DFT results

| Crystal | Symmetry | System | Functional | Result | lab value |
|---|---|---|---|---|---|
| Pd9Ni2Au | #123 | at 9 gigapascals | PBEsol | lattice parameter a 3.793 Å; c lattice constant 11.32 Å; mass density 12.97 g cm⁻³; average nearest-neighbour interatomic distance 2.642 Å; shortest Pd nearest-neighbour distance 2.632 Å; longest Pd bond length in the first coordination shell 2.758 Å | - |
| V2W4C3N3 | #156 | - | r2SCAN | lattice parameter a 2.864 Å; c lattice constant 16.66 Å; mass density 12.85 g cm⁻³; average nearest-neighbour interatomic distance 2.140 Å | - |
| TaW2 | #227 | - | r2SCAN | lattice parameter a 7.465 Å; mass density 17.52 g cm⁻³; average nearest-neighbour interatomic distance 2.791 Å | - |
| Sn2GeSe6 | #164 | - | r²SCAN+rVV10 | lattice parameter a 3.756 Å; c lattice constant 18.58 Å; mass density 5.732 g cm⁻³; average nearest-neighbour interatomic distance 2.667 Å | - |
| GaAl4BP6 | #8 | - | r2SCAN | lattice parameter a 19.60 Å; cell parameter along the b axis 3.737 Å; c lattice constant 6.187 Å; mass density 2.743 g cm⁻³; average nearest-neighbour interatomic distance 2.237 Å; angle between the a and c axes of the conventional cell 90.10 degrees | - |
| Ti2TaAl3 | Cmmm | - | r2SCAN | lattice parameter a 3.988 Å; cell parameter along the b axis 11.93 Å; c lattice constant 4.077 Å; mass density 6.123 g cm⁻³; average nearest-neighbour interatomic distance 2.809 Å | - |
| Co2Cu3NiAl6 | Pm | +3% uniaxial strain along [001] | r2SCAN | lattice parameter a 6.547 Å; cell parameter along the b axis 2.809 Å; c lattice constant 8.478 Å; mass density 5.953 g cm⁻³; average nearest-neighbour interatomic distance 2.474 Å; shortest Co nearest-neighbour distance 2.422 Å | - |
| Hf5RhRu4 | #123 | - | r2SCAN | lattice parameter a 3.237 Å; c lattice constant 16.05 Å; mass density 13.82 g cm⁻³; average nearest-neighbour interatomic distance 2.788 Å; shortest Rh nearest-neighbour distance 2.800 Å; longest Rh bond length in the first coordination shell 2.800 Å | - |
| thortveitite-type Mg2As2O7 | #12 | +1% strain applied along the [010] axis | r2SCAN | lattice parameter a 6.513 Å; cell parameter along the b axis 8.622 Å; c lattice constant 4.766 Å; mass density 3.957 g cm⁻³; average nearest-neighbour interatomic distance 1.754 Å; shortest O nearest-neighbour distance 1.682 Å | Mg2As2O7 (C2/m): a = 6.567, b = 8.524, c = 4.739 Å (X-ray diffraction, on the paper's own axes); unstrained Mg2As2O7 (thortveitite type, C2/m): density = 4.004 g/cm³ (X-ray density) |
| FeMoO3F2 | #63 | - | PBE+U | lattice parameter a 3.657 Å; cell parameter along the b axis 10.37 Å; c lattice constant 9.934 Å | - |
| Sc4AuAg2Cd | R-3m | +1% uniaxial strain along [0001] | r2SCAN | lattice parameter a 4.844 Å; c lattice constant 24.00 Å; mass density 7.201 g cm⁻³; average nearest-neighbour interatomic distance 2.911 Å; shortest Cd nearest-neighbour distance 3.014 Å; longest Cd bond length in the first coordination shell 3.342 Å | - |
| TiMoS2Te2 | P-6m2 | +2.25% biaxial strain in the (0001) plane | rev-vdW-DF2 | lattice parameter a 3.513 Å; c lattice constant 12.52 Å; mass density 5.747 g cm⁻³; average nearest-neighbour interatomic distance 2.611 Å; shortest Ti nearest-neighbour distance 2.495 Å; longest Ti bond length in the first coordination shell 2.495 Å | - |